DFT results

At the PBE+U level, cubic CdCo3Mn4O12 [Im-3, #204] shows a magnetic moment per atom of 1.1 μ_B/atom. According to DFT (PBEsol), trigonal BaZn2PAs [P3m1, #156] has a density of 5.551 g/cm^3, an average distance from each atom to its closest neighbor of 2.631 Å, a unit-cell parameter a of 4.173 Å, a c-axis lattice parameter of 7.418 Å and a mean bond length between the Ba site and its 6 nearest neighbours of 3.199 Å. According to DFT-LDA, trigonal Sn3Ge4C [P3m1, #156] (-0.75% biaxial strain in the (10-10) plane) has a cell volume per atom of 22 A^3/atom. At the PET-OMat-S (machine-learned potential) level, HfNb7C2N6 [Pmm2] (-2.4% biaxial strain in the (100) plane) shows a strain energy of 28.89 meV per atom and a mean in-plane stress σ_∥ (positive = tensile) of -18.05 GPa. According to DFT (PBEsol), Nb4AsP3 [C2] (+4.5% shear strain between [001] and [010]) (remark: doubtful) has a density of electronic states g(E) within roughly 0.2 eV on either side of the Fermi level of 0.119 states/eV per atom. According to DFT (PBEsol), tetragonal Cu2PbGeSe4 [I-4, #82] has a formation energy per atom of -0.2 eV/atom. According to Stillinger-Weber (force field), zinc-blende cadmium sulfide [F-43m, #216] has a bulk elastic modulus of 61 GPa. Measurements on CdS (P63mc) find a bulk modulus of 60.7 GPa. At the DFT (PBE) level, trigonal Mg2CdZn3O6 [P3m1, #156] (+3% biaxial strain in the (0001) plane) shows an effective mass of electrons of 0.20 mₑ. According to Vashishta (force field), wurtzite indium phosphide [P6_3mc, #186] (-2% biaxial strain in the (11-20) plane) has a strain energy of 6.969 meV per atom and a mean in-plane stress σ_∥ (positive = tensile) of -2.052 GPa. According to rSCAN, tetragonal Hf3BC2 [I4/mmm, #139] (at 12 GPa) has a theoretical electronic band gap of 0.0 eV. According to r2SCAN meta-GGA, TiNbO4 [Cmmm] (-2.25% uniaxial strain along [100]) has a cell volume per atom of 11 A^3/atom. According to PBE+D3, alpha-SnO [P4/nmm] (+1.2% biaxial strain in the (001) plane) has a cell volume per atom of 19 A^3/atom. Experimentally, unstrained SnO (P4/nmm) has a volume of 17.48 Å³/atom (diffraction). According to DFT-LDA, orthorhombic TaNbCrN3 [Imm2, #44] has a density of electronic states g(E) within roughly 0.2 eV on either side of the Fermi level of 0.617 states/eV per atom, a spin polarization ratio near the Fermi energy of 33.37 % and a largest atomic spin magnetic moment of 2.122 Bohr magnetons. At the DFT (PBE) level, TaGa3 [I4/mmm] (at 9 GPa) shows a volume change of -5.869 %. According to PBE+D3(BJ), hexagonal PtSTe [P-6m2, #187] has a density of electronic states g(E) within roughly 0.2 eV on either side of the Fermi level of 0.566 states/eV per atom. According to DFT-LDA, a sheet of molybdenum disulfide (MoS2) (on the lattice of MoSe2) has an ionization potential (IP) of 5.7 eV.